Calculated properties

- orthorhombic InS [Pnnm]: DFT (PBEsol) longest distance from In to its first shell of neighbours 2.772 Å
- Sn3Ge4Si3 [Cm], +3% biaxial strain in the (11-20) plane: r2SCAN meta-GGA lattice constant a 7.408 Å, lattice constant b 4.085 Å, lattice constant c 17.68 Å, density 4.581 g/cm³, mean distance to the nearest neighbour 2.522 Å, shortest distance from Sn to its first shell of neighbours 2.609 Å
- Janus SnSSe [P3m1]: DFT-LDA energy of formation -0.42 eV/atom
- Cu2SSe [P3m1], -1.5% biaxial strain in the (0001) plane: PET-OMat-S (machine-learned potential) energy relative to the unstrained cell 4.867 meV/atom, mean in-plane stress, positive in tension -2.849 GPa
- InAl2P2As [Imm2]: PET-OMAD-S (machine-learned potential) shear modulus (Hill average) 35.14 GPa, Young's modulus (Hill average) 90.54 GPa, Poisson's ratio (Hill average) 0.288, Vickers hardness (empirical estimate) 5.306 GPa, longitudinal speed of sound in a polycrystal 5.633 km/s, transverse speed of sound in a polycrystal 3.072 km/s
- beta-quartz silicon dioxide, (0001) biaxial strain, ε∥ = -2.4%, ε⊥ = 0: DFT (PBEsol) mean electron mass 0.54 m_e; vs measured: SiO2 (amorphous): electron mass = 0.5 m_e (film, tunnelling effective mass, thermally grown thin oxide, Fowler-Nordheim tunnelling)
- CoAuSn8 [C222], -3% [100] uniaxial strain: LDA (VWN) density of states within about 0.2 eV of the Fermi level 0.407 states/eV per atom
- PZT 50/50 (Pb2ZrTiO6) [P21/c]: DFT (PBEsol) lowest optical phonon at the zone centre (negative if imaginary) -200.6 cm⁻¹
- NaCl-type magnesium telluride, relaxed from the rocksalt structure: PBE+D3(BJ) bulk modulus 48 GPa
- BaAlGeH [P3m1], uniaxial ε_[0001] = -2.25%, ε⊥ = 0: DFT (PBEsol) energy relative to the unstrained cell 2.238 meV/atom, uniaxial stress, positive in tension -1.452 GPa
- rock-salt TaC [Fm-3m], -1.5% uniaxial strain along [111]: DFT (PBEsol) volume 10.9 Å³/atom; vs measured: unstrained TaC (Fm-3m): volume = 11.04 Å³/atom (diffraction)
- Ga4TeSSe2, atomically thin sheet: HSE06@PBE calculated smallest direct gap 2.229 eV
- PdCd3 [Pm-3m], +3% [001] uniaxial strain: PET-OMAD-S (machine-learned potential) lowest optical phonon at the zone centre (negative if imaginary) 88.85 cm⁻¹
- TiTa2AlC2 [P3m1], shear strain of +1.12% between the [11-20] and [0001] directions: PET-MAD-S 1.6 (machine-learned potential) energy relative to the unstrained cell 0.745 meV/atom, shear stress 1.636 GPa
- bcc arsenic: MS2 density of states within about 0.2 eV of the Fermi level 0.504 states/eV per atom, mean Fermi velocity 15.41 10⁵ m/s
- InAl3O6 [R3]: HSE06 hybrid DFT calculated smallest direct gap 5.543 eV
- silver cobalt oxide (AgCoO2) [R-3m], +1.5% [0001] uniaxial strain: CHGNet 0.3.0+D3(BJ) (machine-learned potential) energy relative to the unstrained cell 1.725 meV/atom, uniaxial stress, positive in tension 3.026 GPa
- tin carbide (SnC) [I-4m2]: DFT (PBEsol) volume 16.4 Å³/atom
- Cd2AsBr [R3m]: r2SCAN+D3(BJ) energy of formation -0.45 eV/atom
- Ag8O3S [P-42m]: MACE-MPA-0 (machine-learned potential) (remark: doubtful: it relaxed to a cell whose proportions differ from the given one's by over 8%) energy of formation -0.17 eV/atom
- BaSnHf2O6 [Pmm2]: DFT (PBEsol) volume 14.1 Å³/atom
- Hf2NbCN2 [P-3m1]: SevenNet-0 (machine-learned potential) shear modulus (Hill average) 96.05 GPa, Young's modulus (Hill average) 260.7 GPa, elastic constant C11 430.6 GPa, elastic constant C12 232.8 GPa, elastic constant C13 253.8 GPa, elastic constant C33 390.7 GPa
- Hf3VC2N2 [P3m1]: r2SCAN meta-GGA (remark: doubtful: it includes the strain energy of another functional's geometry) energy of formation -0.83 eV/atom
- LuBiAl2O6 [R3], biaxial ε∥ = -2.4%, (0001) plane: DFT (PBE) lattice constant a 5.213 Å, lattice constant c 13.40 Å, density 8.433 g/cm³, mean distance to the nearest neighbour 1.959 Å, shortest distance from Al to its first shell of neighbours 1.864 Å, longest distance from Al to its first shell of neighbours 1.955 Å
- Sn2GeSi [P-4m2]: DFT (PBE) energy of formation 0.10 eV/atom
- B1 niobium monocarbide, (001) biaxial strain, ε∥ = +1.6%, ε⊥ = 0: DFT (PBE) mean distance to the nearest neighbour 2.241 Å, shortest distance from Nb to its first shell of neighbours 2.241 Å, longest distance from Nb to its first shell of neighbours 2.277 Å
- cubic yttria: HSE06@PBE calculated band gap 5.65 eV; vs measured: band gap = 5.6 eV (cubic)
- TaNbC2 [P4/mmm], under 5 GPa pressure: DFT (PBEsol) calculated band gap 0.00 eV
- BaCaLuAsO6 [P42/mmc], biaxial ε∥ = +2%, (001) plane: DFT (PBE) lattice constant a 5.824 Å, lattice constant c 7.961 Å, density 6.434 g/cm³, mean distance to the nearest neighbour 2.104 Å, shortest distance from As to its first shell of neighbours 1.844 Å, longest distance from As to its first shell of neighbours 1.909 Å
- W5MoN6 [Imm2]: rSCAN calculated band gap 0.00 eV
- Al2NP [P-6m2]: rVV10 energy of formation 0.02 eV/atom
- Al2SeS [P-6m2], -0.75% biaxial strain in the (0001) plane: PET-OMAD-S+D3(BJ) (machine-learned potential) energy relative to the unstrained cell 0.896 meV/atom, mean in-plane stress, positive in tension -0.893 GPa